DFT-PBEsol run on HfNb₂P (space group No. 63) finished: atomic volume = 17.0 Å3/atom
MGGAC run on MnNi₆Al (space group No. 123) finished: magnetic moment per atom = 0.83 μB/atom [experiment: MnNi6Al (alloy, Pm-3m): saturation moment per atom = 0.4662 μB (vibrating sample magnetometer down to 4.2 K)]
DFT-PBEsol run on Co6BSn2 (space group Fm-3m) (remark: without LO-TO splitting) finished: maximum zone-center phonon frequency (no LO-TO splitting) = 680 cm-1
DFT-PBEsol run on Ga₄PBiSb₂ (space group No. 111) finished: calculated bandgap energy = 0.00 eV
DFT-PBEsol run on Ti₄AlN₃ (space group No. 194), substitutional tungsten impurity at the aluminum site, 12.5% W finished: calculated HOMO-LUMO energy gap ΔEHL = 0.000 eV
DFT-HSE06 run on RhCuSe₄ (space group No. 10), (100) surface, 14.4 Å film finished: work function φ = 6.22 eV
BLYP run on Nb₂VMo (space group No. 225), (110) surface, 6.7 Å film finished: work function φ = 3.76 eV
DD-RSH-CAM run on ordered LiIn₀.₅Al₀.₅Se₂ (space group No. 121), neutral antisite indium on the aluminum sublattice, 40-atom cell finished: calculated largest gap near EF = 3.127 eV, calculated HOMO-LUMO energy gap ΔEHL = 3.127 eV
CAM-B3LYP run on In₂Ga₂Al₃As₇ (space group No. 8), substitutional antimony impurity at the arsenic site (site 3 of 4), 1 in 14 finished: calculated largest gap near EF = 3.858 eV, calculated HOMO-LUMO energy gap ΔEHL = 3.858 eV
DFT-r2SCAN run on AuSnAs (space group No. 5), (100) surface, 6.7 Å film finished: surface formation energy = 0.44 J/m²
DFT-PBEsol run on PdCu₃ (space group No. 194), neutral missing copper atom, 24-atom cell (remark: doubtful) finished: density of states N(E) averaged over approximately EF ± 0.4 eV = 0.372 states/eV per atom
BEEF-vdW run on LiCrGe2O6 (space group C2/c) finished: magnetic moment per atom = 0.30 μB/atom
HSEsol run on Zr₃Co₂Ga₄ (space group No. 174) finished: density of states N(E) averaged over approximately EF ± 0.4 eV = 0.360 states/eV per atom
PBEsol+SOC run on TiCo₂Al₃ (space group No. 123), (110) surface, 4.0 Å film finished: magnetic moment per atom = 0.30 μB/atom
DFT-PBEsol run on SrCu2O3 (space group Cmmm), Ti substituting for Sr, 1 in 6 finished: density of states N(E) averaged over approximately EF ± 0.4 eV = 0.362 states/eV per atom, near-EF spin polarization = -0.05 %, M_tot per cell = 0.166 μ_B, maximum site-projected spin moment = 0.137 μ_B
DFT-r2SCAN run on Li2B2S5 (space group Cmcm), Bi substituting for S (site 1 of 3), 1 in 30 finished: M_tot per cell = 1 μ_B, maximum site-projected spin moment = 0.174 μ_B